{"formula": "MgGa2Se4", "sg": "I-42m, tetragonal", "xc": "DFT (PBEsol)", "remark": "doubtful: it includes the strain energy of another functional's geometry", "formation energy [eV/atom]": -0.74}
{"formula": "GaB5N4As2", "sg": "P3m1, trigonal", "case": "2 GPa", "xc": "DFT-LDA", "remark": "doubtful", "density of states within about 0.4 eV of the Fermi level [states/eV per atom]": 0.106}
{"formula": "L1₁-ordered CuPt", "xc": "DFT (PBEsol)", "volume [Å³/atom]": 13.5}
{"formula": "RhCu2Al6", "sg": "P2/m", "xc": "PET-OMAD-S (machine-learned potential)", "formation energy [eV/atom]": -0.27}
{"formula": "CdZnSSe", "sg": "P3m1, trigonal", "xc": "Stillinger-Weber (force field)", "volume [Å³/atom]": 23.7}
{"formula": "Li2CdTa2O7", "sg": "I4/mmm, tetragonal", "xc": "DFT (PBEsol)", "electron effective mass [m_e]": 0.63}
{"formula": "LaPt2GeAs", "sg": "Pmm2, orthorhombic", "xc": "DFT (PBEsol)", "formation energy [eV/atom]": -0.97}
{"formula": "FeCo5Pt6", "sg": "Cmmm, orthorhombic", "xc": "DFT (PBE)", "magnetic moment [μB/atom]": 1.22}
{"formula": "TaW3CN3", "sg": "P3m1", "xc": "DFT-LDA", "density of states within about 0.2 eV of the Fermi level [states/eV per atom]": 0.380}
{"formula": "TaTi3", "sg": "Fm-3m, cubic", "xc": "DFT (PBEsol)", "magnetic moment [μB/atom]": 0.00}
{"formula": "CrTi6C4Al", "sg": "P-6m2", "xc": "DFT (PBEsol)", "magnetic moment [μB/atom]": 0.18}
{"formula": "ZrTa3Nb4N8", "sg": "P3m1, trigonal", "case": "(0001) biaxial strain, ε = +1.5%", "xc": "r2SCAN meta-GGA", "density of states within about 0.4 eV of the Fermi level [states/eV per atom]": 0.232, "energy relative to the unstrained cell [meV/atom]": 10.93, "mean in-plane stress, positive in tension [GPa]": 10.65}
{"formula": "CuMnSb", "sg": "I-4m2, tetragonal", "case": "(001) biaxial strain, ε = +2%", "xc": "DFT (PBE)", "density of states within about 0.4 eV of the Fermi level [states/eV per atom]": 0.372, "largest spin moment on one atom [μB]": 3.962, "energy relative to the unstrained cell [meV/atom]": 3.989, "mean in-plane stress, positive in tension [GPa]": 1.877, "lab value": "unstrained CuMnSb (F-43m): ordered moment = 3.8 μB (single crystal, for Mn, single-crystal neutron diffraction at low temperature)"}
{"formula": "InGaAsSb", "sg": "R3m, rhombohedral", "case": "(0001) biaxial strain, ε = +2.4%", "xc": "MACE-MPA-0 (machine-learned potential)", "energy relative to the unstrained cell [meV/atom]": 9.860, "mean in-plane stress, positive in tension [GPa]": 2.167}
{"formula": "Sn2GeSi3N8", "sg": "Pm, monoclinic", "case": "-1.2% uniaxial deformation along [001]", "xc": "DFT (PBE)", "energy relative to the unstrained cell [meV/atom]": 0.857, "uniaxial stress, positive in tension [GPa]": -1.671}
{"formula": "ordered Sn0.5Ge0.5O2", "sg": "P321, trigonal", "case": "0.5 GPa", "xc": "HSE06@PBE", "calculated smallest direct gap [eV]": 3.985}
{"formula": "BeCo", "sg": "Pm-3m, cubic", "xc": "DFT (PBE)", "volume [Å³/atom]": 8.7, "lab value": "volume = 8.85 Å³/atom (diffraction)"}
{"formula": "W2TeO9", "sg": "Cmmm", "case": "at 10 GPa", "xc": "HSE06@PBE", "calculated smallest direct gap [eV]": 3.128}
{"formula": "YScN2", "sg": "P4/mmm, tetragonal", "xc": "LAK", "formation energy [eV/atom]": -1.92}
{"formula": "GeSiN2O", "sg": "Cm, monoclinic", "case": "+2.4% uniaxial deformation along [001]", "xc": "GLLB-SC", "calculated smallest direct gap [eV]": 5.667}
{"formula": "In2Ge4O11", "sg": "P-1, triclinic", "xc": "DFT-LDA", "remark": "doubtful", "hole mass (harmonic mean over directions) [m_e]": 5.490}
{"formula": "BaZnF4", "sg": "R-3m", "xc": "DFT (PBEsol)", "density [g/cm³]": 5.172, "mean distance to the nearest neighbour [Å]": 2.224, "lattice constant a [Å]": 4.143, "lattice constant c [Å]": 18.06, "mean distance from the Zn site to its 8 nearest neighbours [Å]": 2.314}
{"formula": "Ta2AlCN2", "sg": "Pm, monoclinic", "xc": "DFT-LDA", "density of states within about 0.2 eV of the Fermi level [states/eV per atom]": 0.350}
{"formula": "matlockite-type SmOCl", "xc": "DFT (PBEsol)", "volume [Å³/atom]": 17.2, "lab value": "volume = 17.76 Å³/atom (diffraction)"}
{"formula": "ordered Ta0.75Nb0.25C", "sg": "P4/mmm, tetragonal", "xc": "DFT (PBE)", "density of states within about 0.2 eV of the Fermi level [states/eV per atom]": 0.336}
{"formula": "Al2B2N2AsP", "sg": "P-6m2", "xc": "MACE-MPA-0+D3(BJ) (machine-learned potential)", "remark": "doubtful: it relaxed to a cell whose proportions differ from the given one's by over 8%", "lowest optical phonon at the zone centre (negative if imaginary) [cm⁻¹]": -108.7}
{"formula": "Ag2CdGeSe4", "sg": "Fmm2", "xc": "PBE+D3(BJ)", "energy relative to the I-4 order [meV/atom]": 8.735}
{"formula": "Hf3Ti5Si8", "sg": "Pm", "case": "+1.5% biaxial strain in the (001) plane, other dimensions held", "xc": "DFT (PBE)", "mean distance to the nearest neighbour [Å]": 2.544, "shortest distance from Ti to its first shell of neighbours [Å]": 2.562, "longest distance from Ti to its first shell of neighbours [Å]": 2.837}
{"formula": "ordered Si0.5Ge0.5", "sg": "R3m, rhombohedral", "xc": "MACE-MPA-0 (machine-learned potential)", "volume [Å³/atom]": 21.7}
{"formula": "ordered TiSi0.5Ge0.5", "sg": "Pmmm, orthorhombic", "case": "(001) biaxial strain, ε = +3%", "xc": "PBE+SOC", "density of states within about 0.2 eV of the Fermi level [states/eV per atom]": 0.582}
{"formula": "ZrS2", "sg": "Pca21", "xc": "DFT (PBEsol)", "volume [Å³/atom]": 19.4}
{"formula": "YHfC2", "sg": "R-3m", "case": "on the lattice of YNbC2", "xc": "DFT (PBE)", "density of states at the Fermi level [states/eV per atom]": 0.434, "mean Fermi velocity [10⁵ m/s]": 6.395}